Al3P2As (space group P3m1), (11-20) surface, 5.9 Å film by DFT-HSE06 -> calculated smallest direct gap 1.084 eV
B2 CoAl (space group Pm-3m) by EAM (force field) -> volume 13.1 Å³/atom
AlGa3PAs2Sb (space group Cm) by DFT-PBE -> shear modulus (Hill average) 38.45 GPa, Young's modulus (Hill average) 95.16 GPa, highest zone-centre vibration of the computed cell 373.7 cm⁻¹, energy of mixing from Ga4PAs2Sb and Al4PAs2Sb in the P-42m structure 2.340 meV/atom, Poisson's ratio (Hill average) 0.237, Vickers hardness (empirical estimate) 5.806 GPa
AuGaGeTeSe3 (space group P1) by MACE-MPA-0 (machine-learned potential) -> shear modulus (Hill average) 14.49 GPa, Young's modulus (Hill average) 37.34 GPa, highest zone-centre vibration of the computed cell 228.4 cm⁻¹, energy of mixing from AuGaGeSe4 and AuGaGeTe4 in the I-4 structure 3.405 meV/atom
Sb4Se3Te3 (space group C2/m) by PET-OMat-S (machine-learned potential) -> shear modulus (Hill average) 13.75 GPa, Young's modulus (Hill average) 32.70 GPa
ZrGeSi2N4O2 (space group P1) by DFT-PBE -> formation energy -1.40 eV/atom
Ga3PAsSb (space group P3m1), Si_Ga center (next to 1 As and 3 P), 1 in 12 by PET-OMat-S (machine-learned potential) -> substitution energy 1.16 eV
double perovskite Ba2YNbO6, (110) surface, 12.0 Å film by MACE-MPA-0 (machine-learned potential) -> surface energy 1.21 J/m2
orthorhombic LiGaS2 by DFT-PBEsol -> volume 20.2 Å³/atom [experiment: volume 20.01 Å³/atom (diffraction)]
Ag6InSn (space group P4/mmm), Hg_In center, 1 in 4 by DFT-PBE (remark: doubtful: it includes the strain energy of another functional's geometry) -> substitution energy 0.27 eV
K3ClI2 (space group C2/m), neutral O interstitial, under +2.4% of biaxial strain in the (11-20) plane (on the ordered crystal's own axes), 24-atom cell, from the pure elements by DFT (LDA) (remark: doubtful: it includes the strain energy of another functional's geometry) -> formation energy 0.08 eV
SnSiO4 (space group C2221), (110) surface, 15.8 Å film by DFT-PBE -> calculated smallest direct gap 2.696 eV
Sc2TaNbO8 (space group P2) by SevenNet-0 (machine-learned potential) -> bulk modulus 165 GPa
Sc2InAlO6 (space group R3), Sn_Al center, 1 in 4 by DFT (LDA) (remark: doubtful) -> substitution energy 5.53 eV
In5Sn (space group R32), under +2% of biaxial strain in the (0001) plane by DFT-r2SCAN -> density of states within about 0.4 eV of the Fermi level 0.465 states/eV per atom
W4SSe7 (space group P3m1), In_W center (site 1 of 4), 1 in 12 by PBE+D3(BJ) (remark: doubtful: the moment doesn't fit the electron count, so bands are partly filled on this k-mesh) -> net spin moment of the cell 0.747 μB, largest spin moment on one atom 0.169 μB